| Crystal | Symmetry | Case | Theory | Remark | Result | experimental value |
|---|---|---|---|---|---|---|
| CuZrSiAs | #129 | - | optB86b-vdW | - | ΔEf -0.65 eV/atom | - |
| BiAcSe | #139 | (001) face | r²SCAN+rVV10 | - | E_surf 0.68 J/m2 | - |
| RuGdSr2O6 | #14 | - | r2SCAN | - | bulk modulus B0 146 GPa | - |
| ordered PbSe0.5S0.5 | #166 | - | HSE06 | - | calculated direct gap Eg^dir 0.76 eV | PbSe0.5S0.5 (alloy, Fm-3m): band gap = 0.33 eV (300 K) |
| α-Li3BO3 | - | - | HSE06 | - | calculated bandgap 7.35 eV | - |
| AlGaMgTe4 | #82 | - | r²SCAN+rVV10 | - | bulk modulus B0 32 GPa | - |
| MnLi2B5O10 | #14 | - | r²SCAN+U | the magnetic order is undecided | maximum local magnetic moment 3.21 Bohr magnetons; magnetization 0.00 T; min(E_non-FM) − EFM -1 meV per magnetic atom | - |
| SrMg2P2 | P-3m1 | - | AFQMC on cohesion (with the RPA's size correction) | - | AFQMC cohesive energy 3.511 eV/atom; correlation share of E_coh 38 % | - |
| Ni4Co3Hf2 | #12 | - | r2SCAN | - | calculated bandgap 0.00 eV | - |
| Be3Mo | #166 | - | the RPA on the bulk modulus (on r²SCAN's orbitals) | - | RPA bulk modulus 183 GPa | - |
| Ga2GeO5 | #58 | - | r²SCANh | - | atomic volume 12.2 Å^3/atom | - |
| K3HP2O6F2 | #9 | - | diffusion Monte Carlo on cohesion (with LDA's fixed nodes, against r²SCAN) | - | change in cohesive energy on going from DFT to diffusion QMC 0.00 eV/atom | - |
| ordered ZnSe0.2S0.8 | #156 | - | r²SCAN+rVV10 | - | mass per unit volume 4.44 g/cm^3; signed distance to the hull of all other phases (positive above) 11 meV/atom; energy of cohesion 3.28 eV/atom | - |
| α-Al2O3 | R-3c | - | r²SCAN+rVV10 | - | calculated bandgap 7.14 eV | band gap = 9.0 eV (α (corundum), approximate value) |
| P4O7Se | #14 | (110) face | r²SCAN+rVV10 | - | E_surf 0.14 J/m2 | - |
| Na2O | #225 | no spin | r²SCAN+U | - | mass per unit volume 2.48 g/cm^3 | Na2O (Fm-3m): density = 2.395 g/cm³ |
| InAuSe2 | #121 | - | HSE06 | - | calculated bandgap 2.37 eV | - |
| antiperovskite Co3MgC | - | - | r2SCAN | - | magnetic moment 0.00 μB/atom | - |
| rock-salt InP | Fm-3m | (100) surface | r2SCAN | - | E_surf 0.48 J/m2 | InP (F-43m): surface energy = 0.86 J/m² ((110) face, fracture surface energy) |
| Ca2Si2AsP3 | #5 | - | AFQMC on cohesion (against r²SCAN) | - | auxiliary-field quantum Monte Carlo correction to the cohesive energy -0.01 eV/atom | - |
| InAuZr | #216 | - | r2SCAN | - | ΔE (ZrBeSi-type phase − this phase) 111 meV/atom | - |
| CrTi3S6 | R-3 | - | r2SCAN | - | shear modulus μ 55 GPa; Young modulus 128 GPa | - |
| MoLiP2O7 | #4 | - | r²SCAN+U | - | shear modulus μ 42 GPa; Young modulus 104 GPa | - |
| SiBCNH3Cl5 | #11 | (001) face | r2SCAN | - | E_surf 0.04 J/m2 | - |
| SiC2N4 | #224 | - | r2SCAN | - | magnetic moment 0.00 μB/atom | - |
| MoTi5N6 | #194 | - | r2SCAN | - | shear modulus μ 179 GPa; Young modulus 449 GPa | - |
| GaPO4 | #20 | - | G0W0@r²SCAN (with r²SCAN's spin-orbit coupling added) | - | calculated lowest direct energy gap at the G0W0 level including spin–orbit interaction 8.38 eV; calculated direct QP gap minus fundamental QP gap (G_0W_0, SOC included) 0.00 eV | - |
| AlFeHf | #38 | - | PBEsol+DMFT at 600 K with a fixed double counting, paramagnetic | - | Eg (DMFT, paramagnetic) 0.0 eV; effective mass enhancement from dynamical mean-field theory 2.35; γ per formula unit (DMFT) 32.3 mJ/(mol K²); highest DMFT-calculated instantaneous local moment along the quantization axis 2.09 Bohr magnetons; largest PM-state long-lived site magnetic moment along one axis calculated with DMFT 1.18 Bohr magnetons | - |
| Ti3P | #86 | - | r2SCAN | - | maximum local magnetic moment 0.34 Bohr magnetons; magnetization 0.00 T; Fermi-level spin polarization magnitude 0.00 %; min(E_non-FM) − EFM -5 meV per magnetic atom | - |
| TiFeO3 | #9 | - | PBEsol+DMFT at 600 K | - | share of the density of states projected onto magnetic ions at the poorer edge of that gap 8 % | - |
| elpasolite Rb2KGaF6 | Fm-3m | - | r2SCAN | - | atomic volume 17.0 Å^3/atom | - |
| Cu2SiSe3 | #9 | carriers: electrons | HSE06 with spin-orbit coupling where it matters, at 300 K | - | n-type DOS effective mass md* at the HSE06 level 0.17 m_e | - |